First-principles data

According to PBE0, tetragonal Sr3Ga2O6 (I4/mmm, tetragonal) has a net moment of 0.00 μB/atom.
At the r2SCAN level, Tl2Nb3S6 (R32) shows a net moment of 0.00 μB/atom.
At the r2SCAN+rVV10 level, alpha-strontium carbodiimide (Pnma, orthorhombic) shows an electrons' least distance to the next band, among the states near their edge of 0.36 eV, an electron mass in the lightest direction of 0.50 mₑ, an electron mass in the heaviest direction of 0.93 mₑ, a distance from the electrons' edge to the other spin's of 0.00 eV, an electrons' distance to the next band at their edge of 0.65 eV and a holes' least distance to the next band, among the states near their edge of 0.00 eV.
According to optB86b-vdW, rhombohedral InGeTe3 (R-3, rhombohedral) has a volume of 31.7 Å³/atom.
According to r2SCAN, the neutral Ca vacancy (V_Ca) in orthorhombic CaCd2 (Imma, orthorhombic) has a change of the net moment by a vacancy of 0.00 μB.
Experiment gives HfC (Fm-3m) a formation enthalpy of -227 kJ/mol (298 K, combustion calorimetry). According to r2SCAN, rock salt hafnium(IV) carbide (Fm-3m, cubic) has an energy of formation of -1.09 eV/atom.
According to PBEsol, tetragonal HfGeSe (P4/nmm, tetragonal) has a bulk modulus of 123 GPa.
At the SCAN level, LiTaO2 (P63/mmc) shows a net moment of 0.00 μB/atom.
At the r2SCAN level, hexagonal Ti3C2As (P6_3/mmc, hexagonal) shows an elongation of the equilibrium shape of 1.01, a flatness of the equilibrium shape of 1, a share of the equilibrium shape on its main form of face of 42.7 %, a mean surface energy of the equilibrium shape of 1.80 J/m², a formation energy of a 5 nm particle of -0.831 eV per atom and a sphericity of the equilibrium shape of 0.91.
According to PBEsol, cubic Sc2Rh6P (Fm-3m, cubic) has a volume of 14.9 Å³/atom.
Measurements on Bi2Te2O5(TeO3)2 (P21/c) find a volume of 15.40 Å³/atom (diffraction). According to HSE06, monoclinic Bi2Te2O5(TeO3)2 has a volume of 16.0 Å³/atom.
At the r2SCAN level, CsAlO2 (Fd-3m) shows an electronic permittivity by r2SCAN of 3.09.
According to G0W0 with spin-orbit coupling, monoclinic Sn4TeS3 (Pm, monoclinic) has a calculated band gap of 0.89 eV.
At the r2SCAN level, orthorhombic TaWNi6 (0 0 1) (Pmm2, orthorhombic) (remark: on the second side of (001), S next to Ni, H to Ni and W) shows an energy of H2S's fragments side by side in r2SCAN of -2.27 eV.
At the PBEsol level, tetragonal Rh2InGa (1 1 0) (P4/mmm, tetragonal) shows a work function of 4.68 eV.
According to r2SCAN, a neutral O vacancy in Zr3SnO8 (P-43m) has a change of the net moment by a vacancy of 0.00 μB.